ordered Sn<sub>0.5</sub>Ge<sub>0.25</sub>Si<sub>0.25</sub> [Pmm2] by MACE-MPA-0 (machine-learned potential) → ΔH<sub>f</sub> 0.12 eV per atom
MnCdTe<sub>2</sub> [Cm], under biaxial strain of +0.75% in the (001) plane by PBEsol → conduction-band effective mass 1.22 m_e
ordered W<sub>0.375</sub>Mo<sub>0.625</sub>N [P-3m1] by PET-OMAD-S (machine-learned potential) (remark: doubtful: the cells may differ in a second way, such as a distortion that only some of them made, so their differences needn't come from the stated change; without LO-TO splitting) → highest-frequency Γ mode without LO–TO splitting 628 1/cm
tetragonal perovskite NbKO<sub>3</sub> by RPBE → calculated VBM–CBM gap 1.52 eV
MnSe [P6<sub>3</sub>/mmc], using the MnTe cell parameters by MS2 → N(E<sub>F</sub>) 0.121 states/eV per atom, spin polarization ratio near the Fermi energy 6.96 %, maximum local spin moment 4.471 μB
TiZrVS<sub>6</sub>, freestanding sheet by r2SCAN → mean density of states in a window of roughly ±0.2 eV centred on E<sub>F</sub> 0.342 states/eV per atom, spin polarization ratio near the Fermi energy 95.57 %, maximum local spin moment 1.167 μB
MoWTa<sub>2</sub>P<sub>4</sub> [Pmm2] by PET-OMAD-S (machine-learned potential) → ΔH<sub>f</sub> -0.81 eV per atom
KLaTi2O6 [Cm] by PBE → lattice parameter a 5.606 Å, lattice parameter b 5.586 Å, c 7.860 Å, theoretical density 4.988 g/cm³, avg. NN distance r<sub>NN</sub> 2.065 Å
ordered Ga<sub>0.5</sub>Al<sub>0.5</sub>As [P3m1] by PBEsol → theoretical density 4.486 g/cm³, avg. NN distance r<sub>NN</sub> 2.454 Å, lattice parameter a 4.000 Å, c 13.17 Å, mean bond length between the As site and its 4 nearest neighbours 2.456 Å
B2NP [P3m1] by GFN1-xTB (tight binding) → average volume per atom 9.0 Å³ per atom
ordered MoSe<sub>0.5</sub>Te<sub>1.5</sub> [P3m1], under uniaxial strain of +1.5% in the [11-20] direction, other dimensions fixed by rev-vdW-DF2 → energy relative to the unstrained structure 2.074 meV atom⁻¹, σ (uniaxial, tension positive) 1.923 GPa
AlCl3, sheet, +1% biaxial strain in its plane by PBEsol (remark: doubtful) → hole eff. mass (directional harmonic avg.) 1.948 m_e
SnZrS<sub>2</sub>Se<sub>2</sub>, freestanding sheet, isotropic in-plane strain of -3% by PBE → avg. NN distance r<sub>NN</sub> 2.586 Å, separation of the outermost nuclei along the surface normal 3.310 Å, distance from sulfur to the closest atom in its first coordination shell 2.504 Å, longest center-to-vertex distance in the S coordination polyhedron 2.741 Å
PdCs<sub>2</sub>I<sub>2</sub>F<sub>4</sub> [C2/m] by PBE → lattice parameter a 10.87 Å, lattice parameter b 7.371 Å, c 8.819 Å, theoretical density 4.078 g/cm³, avg. NN distance r<sub>NN</sub> 2.405 Å, angle between the a and c axes of the conventional cell 126.0 °
AlInPAs [P3m1], under biaxial strain of +1% in the (0001) plane by GFN1-xTB (tight binding) → energy relative to the unstrained structure 1.769 meV atom⁻¹, direction-averaged in-plane stress σ<sub>ip</sub> (positive for tension) 1.245 GPa
NbIr<sub>2</sub>BiS<sub>8</sub> [Pmn2<sub>1</sub>] by PET-MAD-S 1.6+D3(BJ) (machine-learned potential) → arithmetic mean of the Voigt and Reuss shear moduli 20.60 GPa, E<sub>VRH</sub> 52.31 GPa, Hill-averaged Poisson ratio 0.270
Cd3ZnTe4 [P-43m] by Stillinger-Weber (force field) → lowest q = 0 optical phonon frequency ν<sub>opt</sub> (minus sign if imaginary) 75.93 1/cm
TiS [P-6m2] by GFN1-xTB (tight binding) → mean density of states in a window of roughly ±0.2 eV centred on E<sub>F</sub> 2.018 states/eV per atom, ⟨v<sub>F</sub>⟩ 0.616 10⁵ m/s
NaCl-type SrTe, under uniaxial strain of +2.4% in the [001] direction, other dimensions fixed by HSE06 → calculated VBM–CBM gap 2.67 eV; vs measured: unstrained SrTe (Fm-3m): smallest direct gap 3.6 eV (optical spectroscopy)
hexagonal Na<sub>3</sub>Sb by PBEsol → calculated smallest valence-to-conduction band gap at the same k-point 0.417 eV; vs measured: band gap 1.1 eV (hexagonal, Na3As type, n-type)
ZnAg<sub>2</sub>C<sub>4</sub>N<sub>4</sub>S<sub>4</sub> [C2/c], under uniaxial strain of -1.5% in the [100] direction by PBEsol → longest center-to-vertex distance in the C coordination polyhedron 1.178 Å, avg. transverse strain ε<sub>T</sub> 0.738 %
Sn6C5 [C2/m] by PBEsol → mean density of states in a window of roughly ±0.4 eV centred on E<sub>F</sub> 0.294 states/eV per atom
Ge<sub>2</sub>SiN<sub>4</sub> [P2<sub>1</sub>/m], under biaxial strain of -1.6% in the (010) plane by PBEsol → calculated smallest valence-to-conduction band gap at the same k-point 2.870 eV
AlInCu<sub>2</sub>O<sub>4</sub> [P-3m1] by PBE → compression modulus 138 GPa